Simulation summary

[r2SCAN] ordered ZrSi0.25Ge0.75 (Pm): formation energy = -0.90 eV/atom
[r2SCAN+rVV10] Sn3CuO4 (Amm2): formation energy = -1.18 eV/atom
[OFR2] Ti2RuPtGa2 (P-6m2) (remark: doubtful: it includes the strain energy of another functional's geometry): formation energy = -0.68 eV/atom
[PBEsol] MgBe2ZnS4 (P-42m): formation energy = -1.06 eV/atom
[WC] K2HgSiS3Se (Cm): formation energy = -0.81 eV/atom
[r2SCAN+SOC] Cs2Pb2Br3Cl3 (Cm): formation energy = -1.63 eV/atom
[optB88-vdW] ZnTaPt2 (Pmm2) (remark: doubtful: it includes the strain energy of another functional's geometry): formation energy = -0.53 eV/atom
[LDA] half-Heusler TiPtSn: formation energy = -0.87 eV/atom
[HSE06] Na3ZnF6 (R3): formation energy = -2.33 eV/atom
[PBEsol] BaSi (barium monosilicide) (Cmcm): formation energy = -0.50 eV/atom; vs experiment: formation enthalpy -100.2 kJ/mol (powder, Knudsen effusion vapour pressures)
[LDA] ordered TiS0.5Se1.5 (Pm) (remark: doubtful: it includes the strain energy of another functional's geometry): formation energy = -1.22 eV/atom
[HSE06] CuAgZnSiS4 (I-4) (remark: doubtful: it includes the strain energy of another functional's geometry): formation energy = -0.62 eV/atom
[AM05+SOC] RbCaAt3 (P63/mmc): formation energy = -1.21 eV/atom
[AM05] MgHgCd2Te4 (Cm): formation energy = -0.45 eV/atom
[PBEsol] BaSrLaRuO6 (R3) (remark: not the ground state): formation energy = -2.44 eV/atom
[r2SCAN+D4] Ga4AlSb3As2 (Imm2) (remark: doubtful: it includes the strain energy of another functional's geometry): formation energy = -0.28 eV/atom
[GAM] Ga7P5As2 (R3m): formation energy = -0.33 eV/atom
[HSE06] IrRh2Ga3 (P4/mmm): formation energy = -0.81 eV/atom
[HSE06] KLiCu2Br4 (I222): formation energy = -1.18 eV/atom
[r2SCAN+SOC] In2GaAsP2 (I-4m2): formation energy = -0.40 eV/atom
[rMS-RPBEl] Ag2NiCu (P4/mmm): formation energy = 0.20 eV/atom
[HSE06] Y2LiSb4 (P-4m2): formation energy = -0.82 eV/atom
[HSE06] Ca2LaRuO6 (P-1) (remark: not the ground state): formation energy = -2.42 eV/atom
[PET-OMat-S (machine-learned potential)] LaAu3Ge (Cm): formation energy = -0.60 eV/atom
[PBEsol] BaSrF4 (P4/mmm): formation energy = -3.93 eV/atom
[PBEsol] Al7P4Sb2As (P1): formation energy = -0.40 eV/atom
[WC] LaScNi2Al4 (Amm2) (remark: doubtful: it includes the strain energy of another functional's geometry): formation energy = -0.57 eV/atom
[TM] yavapaiite-type BaGeP2O8: formation energy = -2.45 eV/atom
[HSE06] BaZrS3 (barium zirconium trisulfide) (Cmmm): formation energy = -2.00 eV/atom
[rev-vdW-DF2] ZrInGa2 (I-4m2): formation energy = -0.40 eV/atom
[HSE06] Ti2Ge (P-62m) (remark: doubtful: it includes the strain energy of another functional's geometry): formation energy = -0.69 eV/atom
[PBEsol] Cs2SiS3 (C2/m): formation energy = -1.20 eV/atom